We ran DFT (r2SCAN) on SnHfO4 (P4/mmm) and found that its theoretical band gap Eg is 1.45 eV.

We ran HSE03 on BaAg2ZrTe4 (Cmm2) (+3% uniaxial strain along [100]) and found that its theoretical band gap Eg is 1.73 eV.

When TiMg2SiO6 (R3) is calculated with GW (G₀W₀@PBEsol), the theoretical band gap Eg is 5.97 eV.

In experiments on Ge0.8Si0.2 (diamond, random alloy, Fd-3m), the band gap is 0.85 eV (300 K). When ordered Ge0.8Si0.2 (C2/m) is calculated with revPBE, the theoretical band gap Eg is 0.38 eV.

We ran GW (G₀W₀@PBE) on Al3BN4 (P3m1) and found that its theoretical band gap Eg is 6.06 eV.

When InKS2 (R-3m) ((0001) biaxial strain, ε = -0.75%) is calculated with HSE06@PBE, the theoretical band gap Eg is 2.99 eV.

We ran r²SCANh on ordered Cd0.5Zn0.5S0.75Se0.25 (R3m) (under uniaxial strain of +3% in the [0001] direction, other dimensions fixed) and found that its theoretical band gap Eg is 1.34 eV.

As measured, TiO2 (Pbcn) has an optical gap of 3.18 eV (nanostructure, roughly, taken as an indirect gap, at an unstated temperature, by EELS and diffuse reflectance, on a nanocrystalline powder). We ran AM05 on columbite TiO2 and found that its theoretical band gap Eg is 2.63 eV.

We ran WC on ScGaN2 (P4/mmm) and found that its theoretical band gap Eg is 0.00 eV.

We ran HSE06@PBE on InAlGa2S6 (Cm) and found that its theoretical band gap Eg is 2.52 eV.

When ordered In0.5Al0.5MnSn (P4mm) (spins antiparallel between neighbouring (110) planes) is calculated with DFT-PBE, the theoretical band gap Eg is 0.00 eV.

We ran HSE06@PBE on GeSi3 (Imm2) and found that its theoretical band gap Eg is 0.90 eV.

Measurements on SiC (P63mc) find a band gap of 3.3 eV (4H). We ran vdW-DF-cx on 4H-SiC (P63mc starting geometry (form 1)) and found that its theoretical band gap Eg is 2.18 eV.

When zincblende SnC (F-43m) (-0.8% axial strain in the [110] direction) is calculated with HSE06@PBE, the theoretical band gap Eg is 1.52 eV.

When ZrO2 (tetragonal, P42/nmc) at ambient pressure is measured, the band gap is 5.8 eV. We ran hybrid DFT (HSE06) on ZrO2 (P42/nmc) (pressurized to 6 GPa) and found that its theoretical band gap Eg is 5.69 eV.

We ran DFT-PBEsol on SnFe2PbO6 (R3) (-2.4% axial strain in the [0001] direction) and found that its theoretical band gap Eg is 0.33 eV.